Boltzmann equation in r²SCAN, with H's mass set to 4 gives hexagonal rubidium hydride (space group P6$_{3}$/mmc) (temperature: 300, mass of: H, mass: 4.0) a wave-like tunneling fraction of the lattice thermal conductivity at 300 K from the Boltzmann transport equation in r2SCAN with the mass of one element altered of 4.14 %, a four-phonon contribution to the total scattering rate of heat-carrying phonons at 300 K with one element's mass modified (BTE, r2SCAN) of 21.0 %, a κ-weighted median phonon MFP at 300 K with mass substitution on one element (Boltzmann transport, r2SCAN meta-GGA) of 13.2 nm, a BTE-calculated LTC along the a axis at 300 K using r2SCAN with one element assigned a different mass of 2.47 W/(m·K), a phonon thermal conductivity along the b axis at T = 300 K from r²SCAN Boltzmann transport calculations with the mass of one atomic species modified of 2.47 W/(m·K) and a c-axis lattice thermal conductivity at 300 K from the Boltzmann transport equation in r2SCAN with the atomic mass of one element altered of 2.71 W/(m·K).
r2SCAN predicts that monoclinic Be$_{2}$InGa$_{3}$Sn$_{2}$As$_{8}$ (space group P2) has an E$_{form}$ of -0.33 eV/atom.
r2SCAN predicts that tetragonal zinc gallium tin nitride (ZnGa$_{2}$SnN$_{4}$) (space group I$\bar{4}$) has a volume of 12.4 Å^3/atom.
AMSET without the carriers' screening of phonons (r²SCAN's bands fitted to HSE06's, with spin-orbit coupling) predicts that rhombohedral yttrium silver magnesium telluride (YAgMgTe$_{3}$) (space group R3m) (temperature: 600, bands: hse06, carriers: electrons, doping: 19) has a Seebeck coefficient calculated with AMSET at 600 K and an electron concentration of 10¹⁹ cm⁻³ of -493 uV/K, a peak n-type thermoelectric power factor S²σ at 600 K from AMSET of 17.3 μW/(cm K²), a maximum n-type power factor along the best axis at 600 K (AMSET) of 25.9 μW/(cm K²), an AMSET n-type PF_best/PF_worst at 600 K and the optimal doping for the best axis of 115.1 and a maximum figure of merit zT under electron doping at 600 K using an assumed lattice thermal conductivity of 0.72.
r2SCAN predicts that Li2CuAs (space group F-43m) has a shear modulus of elasticity of 46 GPa and a tensile modulus of 112 GPa.
r2SCAN gives tetragonal beryllium gallium selenide (BeGa$_{2}$Se$_{4}$) (space group I$\bar{4}$) a clamped-ion permittivity ε$_{∞}$ computed with the r2SCAN functional of 6.74.
r2SCAN gives monoclinic Sr$_{3}$Pb$_{2}$Ti$_{6}$SnO$_{18}$ (space group Cm) a magnetic moment per atom of 0.00 Bohr magnetons per atom.
r²SCAN+rVV10 predicts that orthorhombic barium thiosilicate (space group Pnma) has a magnetic moment per atom of 0.00 Bohr magnetons per atom.
PBEsol+DMFT at 600 K predicts that triclinic magnesium nickel manganese oxide (Mg$_{8}$Ni$_{3}$Mn$_{2}$O$_{13}$) (space group P1) (double counting: following, kelvin: 600) has a DMFT magnetic-ion character of the band-edge states (lesser of the two edge values, 0 if there is no gap or a broad band defines it) of 30 %.
r2SCAN predicts that cubic potassium tantalate (space group Pm$\bar{3}$m) has an E$_{form}$ of -2.93 eV/atom. Measurements on it find a formation enthalpy of -1408 kJ/mol (perovskite, powder, calorimetry).
Boltzmann equation in PET-MAD, on a structure that the potential relaxed and DFT didn't, with Ag's mass set to 197 predicts that CsAgP (space group Cmce) (temperature: 300, mass of: Ag, mass: 197.0) has an off-diagonal share of the phonon thermal conductivity at 300 K (BTE, machine-learned force field, mass of one atomic species changed) of 9.10 %, a proportion of heat-carrying phonon scattering due to 4-phonon interactions at 300 K (Peierls-Boltzmann equation, machine-learning force field, one element assigned a different mass) of 20.7 %, a phonon mean free path at 50% cumulative lattice thermal conductivity at 300 K (BTE, machine-learning potential, one element's mass changed) of 12.2 nm, an a-axis phonon thermal conductivity κ$_{ph}$ at T = 300 K (Boltzmann transport, machine-learned force field, one element's mass artificially changed) of 1.11 W/(m·K), a BTE-calculated LTC along the b axis at 300 K using a machine-learned force field with one element assigned a different mass of 0.69 W/(m·K) and a lattice thermal conductivity along the c axis at 300 K (BTE, machine-learning potential) with the atomic mass of one element changed of 1.02 W/(m·K).
r²SCAN+rVV10 gives Cd4InGaAs2S4 (space group Cm) a volume of 25.1 Å^3/atom.
r²SCAN+rVV10 gives monoclinic ruthenium arsenide (RuAs$_{4}$) (space group C2/m) a magnetic moment per atom of 0.00 Bohr magnetons per atom.
r2SCAN predicts that the (11-1) surface of CaCO3 (space group Cc) has a γ$_{surf}$ of 0.81 J m-2. In the lab, CaCO3 (R-3c) shows a surface energy of 0.23 J/m² (single crystal, solid-vapour).
HSE06 gives Rb2Al6Ge2Sb3As (space group Pm) a magnetic moment per atom of 0.00 Bohr magnetons per atom.
Boltzmann equation in PET-MAD, on a structure that the potential relaxed and DFT didn't gives monoclinic rubidium copper oxide (Rb$_{3}$CuO$_{2}$) (space group P2$_{1}$/c) (temperature: 300) a MLIP-BTE ⟨κ$_{lat}$⟩ at 300 K of 0.75 W/(m·K), a lattice thermal conductivity (LTC) along the highest-LTC direction, MLFF-based BTE, 300 K of 0.81 W/(m·K), a lowest directional lattice thermal conductivity at 300 K from the Boltzmann transport equation with a machine-learning interatomic potential of 0.70 W/(m·K), a MLIP-based Boltzmann-transport lattice thermal conductivity anisotropy (highest/lowest direction) at 300 K of 1.16, a mean lattice contribution to the thermal conductivity at 300 K with all elements monoisotopic (Boltzmann equation, machine-learnt potential) of 0.75 W/(m·K) and a phonon ⟨Γ/ω⟩ at 300 K (MLIP, BTE) of 7.80 %.